First-principles data

| Compound | Symmetry | Case | experiment | Method | Remark | Result |
|---|---|---|---|---|---|---|
| Sr3ZnN2O | P4/mmm | - | - | DFT-r2SCAN | - | mean lattice thermal conductivity at 300 K 5.766 W/(m K); lattice thermal conductivity across the c axis at 300 K 5.870 W/(m K); lattice thermal conductivity along the c axis at 300 K 5.559 W/(m K); mean lattice thermal conductivity at 300 K with a single isotope of each element 5.867 W/(m K) |
| LiGaO2 | I41/amd | - | LiGaO2 (Pna21): thermal conductivity = 17 W/(m K) (single crystal, 295 K, 3-omega) | PET-OMat-S (machine-learned potential) | - | mean lattice thermal conductivity at 300 K 7.784 W/(m K); lattice thermal conductivity across the c axis at 300 K 7.580 W/(m K); lattice thermal conductivity along the c axis at 300 K 8.193 W/(m K); mean lattice thermal conductivity at 300 K with a single isotope of each element 7.818 W/(m K) |
| ZnAl2Se4 | I-4 | - | - | PET-OMat-S+D3(BJ) (machine-learned potential) | - | mean lattice thermal conductivity at 300 K 7.836 W/(m K); lattice thermal conductivity across the c axis at 300 K 7.568 W/(m K); lattice thermal conductivity along the c axis at 300 K 8.371 W/(m K); mean lattice thermal conductivity at 300 K with a single isotope of each element 8.126 W/(m K) |
| ordered Mg0.5Cd0.5Se | R3m, No. 160 | - | - | PET-OMAD-S+D3(BJ) (machine-learned potential) | - | mean lattice thermal conductivity at 300 K 4.119 W/(m K); lattice thermal conductivity across the c axis at 300 K 4.234 W/(m K); lattice thermal conductivity along the c axis at 300 K 3.889 W/(m K); mean lattice thermal conductivity at 300 K with a single isotope of each element 4.199 W/(m K) |
| ZnLu2O4 | Fd-3m, No. 227 | - | - | DFT-r2SCAN | doubtful | mean lattice thermal conductivity at 300 K 9.227 W/(m K); mean lattice thermal conductivity at 300 K with a single isotope of each element 9.260 W/(m K) |
| rock-salt ZnO | Fm-3m | +1.5% uniaxial strain along [001] | unstrained ZnO (P63mc): thermal conductivity = 60 W/(m K) (ceramic, 298 K, 0.5% porosity), thermal conductivity = 54 W/(m K) (single crystal, along c, 300 K); unstrained ZnO (wurtzite, P63mc): thermal conductivity = 60 W/(m K) (in the basal plane) | PET-OMat-S+D3(BJ) (machine-learned potential) | - | mean lattice thermal conductivity at 300 K 7.248 W/(m K); lattice thermal conductivity across the c axis at 300 K 7.679 W/(m K); lattice thermal conductivity along the c axis at 300 K 6.387 W/(m K); mean lattice thermal conductivity at 300 K with a single isotope of each element 7.325 W/(m K) |
| beta-SbO2 | C2/c | - | - | PET-OMat-S (machine-learned potential) | - | mean lattice thermal conductivity at 300 K 6.669 W/(m K); mean lattice thermal conductivity at 300 K with a single isotope of each element 6.687 W/(m K) |
| LaSF | P63/mmc, No. 194 | - | - | PET-MAD-S 1.6 (machine-learned potential) | - | mean lattice thermal conductivity at 300 K 3.492 W/(m K); lattice thermal conductivity across the c axis at 300 K 3.853 W/(m K); lattice thermal conductivity along the c axis at 300 K 2.770 W/(m K); mean lattice thermal conductivity at 300 K with a single isotope of each element 3.495 W/(m K) |
| lithium niobate-type ZnGeO3 | - | - | - | DFT-r2SCAN | - | mean lattice thermal conductivity at 300 K 11.28 W/(m K); lattice thermal conductivity across the c axis at 300 K 11.08 W/(m K); lattice thermal conductivity along the c axis at 300 K 11.70 W/(m K); mean lattice thermal conductivity at 300 K with a single isotope of each element 11.51 W/(m K) |
| hexagonal HgO | - | - | - | r²SCAN+D3(BJ) | doubtful: two programs disagree under rev-vdW-DF2 | mean lattice thermal conductivity at 300 K 1.751 W/(m K); lattice thermal conductivity along the c axis at 300 K 2.199 W/(m K); mean lattice thermal conductivity at 300 K with a single isotope of each element 1.757 W/(m K) |
| Ga3BN3P | P3m1 | - | - | PET-OMAD-S (machine-learned potential) | - | mean lattice thermal conductivity at 300 K 115.0 W/(m K); lattice thermal conductivity across the c axis at 300 K 131.0 W/(m K); lattice thermal conductivity along the c axis at 300 K 82.82 W/(m K); mean lattice thermal conductivity at 300 K with a single isotope of each element 126.4 W/(m K) |
| Ga2AlP3 | Cmc21, No. 36 | - | - | PET-OMat-S (machine-learned potential) | - | mean lattice thermal conductivity at 300 K 44.11 W/(m K); mean lattice thermal conductivity at 300 K with a single isotope of each element 44.88 W/(m K) |
| BeZn3S4 | P-43m, No. 215 | - | - | DFT-r2SCAN | - | mean lattice thermal conductivity at 300 K 17.88 W/(m K); mean lattice thermal conductivity at 300 K with a single isotope of each element 19.26 W/(m K) |
| Ga2AlNP2 | Imm2 | at 4 GPa | - | PET-OMat-S (machine-learned potential) | - | mean lattice thermal conductivity at 300 K 34.62 W/(m K); mean lattice thermal conductivity at 300 K with a single isotope of each element 35.56 W/(m K) |
| CdHg2Se3 | P3m1, No. 156 | - | - | PET-OMAD-S (machine-learned potential) | - | mean lattice thermal conductivity at 300 K 0.730 W/(m K); lattice thermal conductivity across the c axis at 300 K 0.816 W/(m K); lattice thermal conductivity along the c axis at 300 K 0.558 W/(m K); mean lattice thermal conductivity at 300 K with a single isotope of each element 0.732 W/(m K) |
| CuSiSbS | R3m, No. 160 | - | - | DFT-PBEsol | doubtful: two programs disagree under PBEsol | mean lattice thermal conductivity at 300 K 14.63 W/(m K); lattice thermal conductivity across the c axis at 300 K 15.55 W/(m K); mean lattice thermal conductivity at 300 K with a single isotope of each element 14.86 W/(m K) |
| LiHfIrGe | F-43m, No. 216 | - | - | DFT-r2SCAN | - | mean lattice thermal conductivity at 300 K 13.05 W/(m K); mean lattice thermal conductivity at 300 K with a single isotope of each element 13.56 W/(m K) |
| CdP2 | I4122, No. 98 | - | CdP2 (P43212): thermal conductivity = 15 W/(m K) (single crystal, 300 K) | PET-MAD-S 1.6 (machine-learned potential) | - | mean lattice thermal conductivity at 300 K 5.038 W/(m K); lattice thermal conductivity across the c axis at 300 K 4.128 W/(m K); lattice thermal conductivity along the c axis at 300 K 6.859 W/(m K); mean lattice thermal conductivity at 300 K with a single isotope of each element 5.132 W/(m K) |
| chalcostibite CuSbS2 | - | +1% uniaxial strain parallel to [001] | unstrained CuSbS2 (Pnma): thermal conductivity = 1.5 W/(m K) (300 K) | PET-OMat-S (machine-learned potential) | - | mean lattice thermal conductivity at 300 K 2.363 W/(m K); mean lattice thermal conductivity at 300 K with a single isotope of each element 2.369 W/(m K) |
| cubic ZnTe | - | biaxially strained by +1.5% in the (111) plane | unstrained ZnTe (cubic, F-43m): thermal conductivity = 0.18 W/(cm K), or 18 W/(m K) (300 K) | DFT-r2SCAN | - | mean lattice thermal conductivity at 300 K 15.29 W/(m K); lattice thermal conductivity across the c axis at 300 K 14.70 W/(m K); lattice thermal conductivity along the c axis at 300 K 16.45 W/(m K); mean lattice thermal conductivity at 300 K with a single isotope of each element 15.91 W/(m K) |
| LiYRhSb | F-43m, No. 216 | - | - | DFT-r2SCAN | - | mean lattice thermal conductivity at 300 K 4.997 W/(m K); mean lattice thermal conductivity at 300 K with a single isotope of each element 5.037 W/(m K) |
| Mg3CdS4 | P-43m | -0.75% uniaxial strain along [001] | - | PET-OMAD-S (machine-learned potential) | - | mean lattice thermal conductivity at 300 K 8.389 W/(m K); lattice thermal conductivity across the c axis at 300 K 8.361 W/(m K); lattice thermal conductivity along the c axis at 300 K 8.445 W/(m K); mean lattice thermal conductivity at 300 K with a single isotope of each element 8.609 W/(m K) |
| Cd2HgZn2Te5 | R3m, No. 160 | - | - | DFT-PBEsol | doubtful | mean lattice thermal conductivity at 300 K 2.334 W/(m K); lattice thermal conductivity along the c axis at 300 K 1.521 W/(m K); mean lattice thermal conductivity at 300 K with a single isotope of each element 2.363 W/(m K) |
| Li2PbSe2 | P-3m1, No. 164 | - | - | DFT-r2SCAN | - | mean lattice thermal conductivity at 300 K 1.798 W/(m K); lattice thermal conductivity across the c axis at 300 K 1.722 W/(m K); lattice thermal conductivity along the c axis at 300 K 1.950 W/(m K); mean lattice thermal conductivity at 300 K with a single isotope of each element 1.811 W/(m K) |
| B2AsP | Pmc21, No. 26 | - | - | DFT-PBEsol | - | mean lattice thermal conductivity at 300 K 285.7 W/(m K); mean lattice thermal conductivity at 300 K with a single isotope of each element 301.8 W/(m K) |
| ordered Ga0.5Al0.5P | P-4m2, No. 115 | - | - | PET-MAD-S 1.6 (machine-learned potential) | - | mean lattice thermal conductivity at 300 K 47.98 W/(m K); lattice thermal conductivity across the c axis at 300 K 53.06 W/(m K); lattice thermal conductivity along the c axis at 300 K 37.83 W/(m K); mean lattice thermal conductivity at 300 K with a single isotope of each element 49.39 W/(m K) |
| B2NP | P-4m2, No. 115 | biaxially strained by +2% in the (001) plane | - | PET-OMat-S (machine-learned potential) | - | mean lattice thermal conductivity at 300 K 45.71 W/(m K); lattice thermal conductivity across the c axis at 300 K 48.29 W/(m K); lattice thermal conductivity along the c axis at 300 K 40.55 W/(m K); mean lattice thermal conductivity at 300 K with a single isotope of each element 47.35 W/(m K) |
| Li4NCl | R-3m, No. 166 | biaxially strained by +1% in the (0001) plane | - | PET-OMat-S (machine-learned potential) | - | mean lattice thermal conductivity at 300 K 2.199 W/(m K); lattice thermal conductivity across the c axis at 300 K 2.453 W/(m K); lattice thermal conductivity along the c axis at 300 K 1.691 W/(m K); mean lattice thermal conductivity at 300 K with a single isotope of each element 2.219 W/(m K) |
| Li2ZnSi | F-43m, No. 216 | - | - | DFT-r2SCAN | doubtful: two programs disagree under PBEsol | mean lattice thermal conductivity at 300 K 4.786 W/(m K); mean lattice thermal conductivity at 300 K with a single isotope of each element 4.891 W/(m K) |
| MgGeN2 | R-3m, No. 166 | +1% uniaxial strain parallel to [11-20] | - | PET-OMAD-S (machine-learned potential) | - | mean lattice thermal conductivity at 300 K 18.75 W/(m K); lattice thermal conductivity across the c axis at 300 K 20.54 W/(m K); lattice thermal conductivity along the c axis at 300 K 15.16 W/(m K); mean lattice thermal conductivity at 300 K with a single isotope of each element 19.79 W/(m K) |
| Ag3VSe4 | P-43m, No. 215 | - | - | DFT-r2SCAN | doubtful | mean lattice thermal conductivity at 300 K 1.302 W/(m K); mean lattice thermal conductivity at 300 K with a single isotope of each element 1.304 W/(m K) |
| RbYTe2 | P63/mmc, No. 194 | - | - | PET-MAD-S 1.6 (machine-learned potential) | - | mean lattice thermal conductivity at 300 K 2.696 W/(m K); lattice thermal conductivity across the c axis at 300 K 3.226 W/(m K); lattice thermal conductivity along the c axis at 300 K 1.637 W/(m K); mean lattice thermal conductivity at 300 K with a single isotope of each element 2.726 W/(m K) |